Crystal & Symmetry & Theory & Computed band gap [eV] & experiment \\
\hline
orthorhombic Al$_3$GaN$_4$ & #31 & G0W0 with spin-orbit coupling & 5.59 & Al0.75Ga0.25N (alloy, wurtzite, P63mc): band gap 5.25 eV (film, 300 K, deep-UV photoluminescence) \\